DFT results

AlB2-type B$_2$Cr by optB86b-vdW -> atomic volume 7.6 A^3/atom [lab value: volume = 7.82 Å³/atom (diffraction)]
half-Heusler BiLuPt by vdW-DF2 -> atomic volume 27.2 A^3/atom
β-K3AlF6 [I4/m] by PET-OMat (a learned potential that was trained on PBE), at its own relaxed structure and not DFT's -> atomic volume 16.0 A^3/atom
half-Heusler CoSnTi by GGA-PBEsol -> atomic volume 16.9 A^3/atom [lab value: volume = 18.08 Å³/atom (diffraction)]
LaNi [Cmcm] by vdW-DF2 -> atomic volume 25.3 A^3/atom
LuSi [Cmcm] by BLYP -> atomic volume 20.9 A^3/atom
GdIn$_3$ [Pm$\bar{3}$m] by PBE0 -> atomic volume 25.0 A^3/atom
tetragonal Mo5Si3 [I4/mcm] by PET-OMATPES (a learned potential that was trained on r2SCAN), at its own relaxed structure and not DFT's -> atomic volume 14.2 A^3/atom [lab value: volume = 14.17 Å³/atom (diffraction)]
La$_2$O$_2$Te [I4/mmm] by GGA-PBEsol -> atomic volume 21.6 A^3/atom [lab value: volume = 22.26 Å³/atom (diffraction)]
orthorhombic CaCl2 [Pnnm] by revTPSS -> atomic volume 28.7 A^3/atom [lab value: volume = 28.09 Å³/atom (diffraction)]
O$_{11}$Pr$_2$Te$_4$ [C2/c] by optB86b-vdW -> atomic volume 15.4 A^3/atom [lab value: volume = 14.89 Å³/atom (diffraction)]
GeK$_4$P$_4$S$_{12}$ [C2/c] by HSE06 -> atomic volume 28.4 A^3/atom [lab value: volume = 25.91 Å³/atom (293 K, diffraction)]
B$_{12}$Zr [Fm$\bar{3}$m] by rev-vdW-DF2 -> atomic volume 7.8 A^3/atom [lab value: volume = 7.81 Å³/atom (140 K, diffraction)]
OTeTh [P4/nmm] by BLYP (remark: it relaxed far from the starting structure) -> atomic volume 42.0 A^3/atom [lab value: volume = 21.47 Å³/atom (diffraction)]
RuGa2 [Fddd] by GGA-PBE -> atomic volume 14.5 A^3/atom
Cs$_2$PdSe$_8$ [I4$_1$/acd] by vdW-DF2 -> atomic volume 37.4 A^3/atom
tetragonal CsPb2Br5 [I4/mcm] by r2SCAN-L -> atomic volume 35.0 A^3/atom
Heusler InPd$_2$Zr by rev-vdW-DF2 -> atomic volume 17.8 A^3/atom
KSb [P2$_1$/c] by AM05 -> atomic volume 38.5 A^3/atom [lab value: volume = 37.39 Å³/atom (diffraction)]
CdI2-type I$_2$Mg by r²SCAN -> atomic volume 36.2 A^3/atom [lab value: volume = 34.18 Å³/atom (150 K, diffraction)]
Tl6SeI4 [P4/mnc] by r²SCAN -> atomic volume 39.0 A^3/atom [lab value: volume = 37.04 Å³/atom (diffraction)]
Ba$_2$O$_{18}$Te$_3$V$_4$ [C2/c] by r2SCANh -> atomic volume 15.2 A^3/atom [lab value: volume = 15.09 Å³/atom (293 K, diffraction)]
GeIn$_2$Na$_2$Se$_6$ [Cc] by SCAN -> atomic volume 28.9 A^3/atom [lab value: volume = 28.33 Å³/atom (293 K, diffraction)]
pyrite-type RuS$_2$ [Pa$\bar{3}$] by SCAN -> atomic volume 14.8 A^3/atom [lab value: volume = 14.72 Å³/atom (diffraction)]